DFT results

With Buckingham (force field), we obtain for rutile (TiO2) (biaxially strained by -1.5% in the (001) plane) a V/N of 9.9 Å³/atom. In experiments on unstrained TiO2 (P42/mnm), the volume is 10.41 Å³/atom (diffraction).